DFT results

Calculations on GaIn5As3Sb3 (space group Pmm2) with LAK (remark: doubtful) yield a k at 589 nm of 0.844.
Calculations on Cd2Au3PdCa2 (space group P3m1) with r2SCAN yield a B0 of 76 GPa.
Calculations on C8O4S2 (space group Pnnm) (on the lattice of C8O4Se2) with r2SCAN+D4 yield a theoretical band gap of 1.64 eV.
Calculations on InCd2NaSe4 (space group I-42m) with PBEsol (remark: without LO-TO splitting) yield a maximum zone-center phonon frequency (no LO-TO splitting) of 208 1/cm.
Calculations on Cu2BeSiTeSe3 (space group Cm) with PET-OMat-S (machine-learned potential) yield an atomic volume of 21.4 Å³ per atom.
Calculations on RhFeSrAs2 (space group F222) (F222 order) with HSE06 yield a theoretical band gap of 0.00 eV.
Calculations on Ba3RuO6 (space group C2/m) with PBEsol yield an E_form of -2.17 eV per atom.
With mBEEF, we obtain for Al6Te2S (space group C2/m) an electronic DOS in a window of about ±0.2 eV centered on the Fermi energy of 0.340 states/eV per atom.
With SevenNet-l3i5 (machine-learned potential), we obtain for GaFeMn (space group Pnma) (remark: without LO-TO splitting) a maximum zone-center phonon frequency (no LO-TO splitting) of 268 1/cm.
Calculations on potassium uranate (space group I4/mmm) (+3% biaxial strain in the (100) plane) with r2SCAN yield a unit-cell edge length c of 13.60 angstrom, a density ρ of 4.827 g/cm3, an avg. NN distance rNN of 2.266 angstrom, a minimum distance from O to its nearest neighbors of 1.928 angstrom, a maximum distance from O to its first-shell neighbors of 2.235 angstrom and an ε⊥ (normal to the (100) plane) of -0.839 %. In the lab, unstrained K2UO4 (K2MgF4 type, I4/mmm) shows a = 4.335, c = 13.1 Å.
With rev-vdW-DF2, we obtain for antimony trioxide (space group P21/m) an atomic volume of 17.5 Å³ per atom. As measured, Sb2O3 (Fd-3m) has a volume of 17.17 Å³/atom (diffraction).
With PET-OMat-S+D3(BJ) (machine-learned potential), we obtain for AsSbSeTe2 (space group R3m) an elastic stiffness c44 of 24.03 GPa and a VRH Poisson's ratio of 0.291.
Calculations on CsSbN2 (space group Fd-3m) with r2SCAN (remark: doubtful: two programs disagree under PBEsol) yield an index of refraction n for 589 nm light of 2.513 and a k at 589 nm of 0.349.
Calculations on SnPt2GeSe2 (space group P21) (-1.5% biaxial strain in the (001) plane) with r2SCAN yield a theoretical band gap of 0.44 eV.
Calculations on HfW4Se10 (space group P-3m1) with rev-vdW-DF2 yield an E_form of -0.46 eV per atom.
Calculations on Al2SiO (space group I-42d) with PBEsol yield an E_form of -0.90 eV per atom.
Calculations on Ba2Au4Sn2SeS5Te2 (space group P1) with PBEsol yield an E_form of -0.66 eV per atom.
Calculations on ScFeAl2 (space group Cmcm) (spins alternating (100) planes) with optPBE-vdW yield a magnetic moment of 0.00 μB/atom.
Calculations on Co5Y2P2 (space group P4/mmm) (+3% biaxial strain in the (001) plane) with PBEsol+DMFT yield a theoretical band gap of 0.00 eV.
Calculations on AlNiMn6 (space group Pm-3) with PBEsol yield a magnetic moment of 0.24 μB/atom.
Calculations on C3H9ISn (space group P21/m) (at 3 GPa) with rVV10 yield a lowest optical-branch frequency at the BZ center (negative for an imaginary mode) of -148.5 1/cm.
Calculations on Mn2Cl2BrI (space group R3m) (+1% uniaxial strain along [0001]) with r2SCAN+rVV10 yield a mh* (harmonic average over directions) of 0.642 m_e, a largest local magnetic moment (spin contribution) of 4.536 μ_B, an elastic strain energy of 0.122 meV/atom and a uniaxial stress (tension positive) of 0.213 GPa.
With r2SCAN, we obtain for Sn3Cu7Ni2 (space group P3m1) (remark: doubtful: it includes the strain energy of another functional's geometry) an E_form of 0.01 eV per atom.
With HSE06, we obtain for Ni3Co4Pt (space group Pmm2) (+1% biaxial strain in the (010) plane) (remark: doubtful: the cells may be in different spin or electronic states, so their differences needn't come from the stated change) an electronic DOS in a window of about ±0.2 eV centered on the Fermi energy of 0.393 states/eV per atom, a spin polarization ratio near the Fermi energy of -44.20 % and a largest local magnetic moment (spin contribution) of 2.180 μ_B.